DFT results

SevenNet-l3i5 (machine-learned potential) run on ZrNiP [P-62m] finished: B0 = 176 GPa
LAK run on Au1 Bi4 Pd1 Sb4 [C222] finished: DOS within ~0.2 eV of EF = 0.501 states/eV per atom
PBE0@PBE run on GaAl2N3 [Cmc21], +3% shear strain between [010] and [100] finished: theoretical direct band gap = 5.412 eV; vs experiment: GaAl2N3 (alloy, P63mc): band gap 4.87 eV (film, optical transmittance and reflectance)
revPBE run on CeIr2Ga2 [I4/mmm] finished: maximum local spin moment = 0.604 Bohr magnetons
PBE+D3 run on Ga2 S1 Se1 [P6₃mc] finished: me* = 0.15 m_0
GGA-PBE run on Ga1 In2 P1 Sb2 [Cm] finished: theoretical density = 5.178 g/cm3, mean nearest-neighbour distance = 2.567 Å, a = 14.63 Å, unit cell dimension b = 4.429 Å, lattice parameter c = 6.271 Å, β (conventional cell) = 115.0 °
PBE+D3 run on wurtzite GaP [P6₃mc] finished: enthalpy of formation = -0.43 eV atom⁻¹; vs experiment: GaP (F-43m): formation enthalpy -24 kcal/mol (298 K)
rev-vdW-DF2 run on Cd1 Ge1 O2 [P4mm] finished: me* = 0.55 m_0
GGA-PBEsol run on Al1 Ga1 N4 Sc2 [P3m1], uniaxial strain ε = -3.6% along [11̄00] finished: average Poisson strain = 1.303 %
GGA-PBEsol run on Pb2SrTi3O9 [Amm2], on the lattice of Ba2SrTi3O9 finished: me* = 0.77 m_0
DFT-LDA run on CrH2 [Fm-3m] (remark: not the ground state) finished: DOS within ~0.2 eV of EF = 0.713 states/eV per atom, Fermi velocity averaged over the Fermi surface = 3.094 10⁵ m/s, maximum local spin moment = 0.000 Bohr magnetons
GGA-PBE run on Pb2ZnS2Te [I4mm], at 4.5 GPa finished: ΔV/V = -9.204 %